optB88-vdW predicts that antiperovskite NiFe₃N has a net moment of 1.55 μB/atom. Measurements on NiFe3N (Pm-3m) find a saturation moment per atom of 1.43 μB (powder). HSE06 hybrid DFT predicts that Ba3FeN3 (space group P63/m) has a net moment of 0.00 μB/atom. DFT (PBEsol) predicts that Co2NiCu2 (space group R3m) (-1% biaxial strain in the (0001) plane) has a net moment of 0.71 μB/atom. DFT (PBE) predicts that CdMn3Te4 (space group R3m) (+2.4% biaxial strain in the (0001) plane, other dimensions held) has a net moment of 1.88 μB/atom. PBE+U gives Na₄Fe₃ZnF₁₂ (space group Im3̄m) a net moment of 0.60 μB/atom. DFT (PBEsol) gives γ′-tetracobalt nitride a net moment of 1.23 μB/atom. DFT (PBEsol) gives Ba2CaOsO6 (space group Fm-3m) (at 3 GPa) a net moment of 0.16 μB/atom. DFT (PBEsol) gives MnTi₂SnO₆ (space group R3) (+2% equibiaxial strain in (0001)) a net moment of 0.50 μB/atom.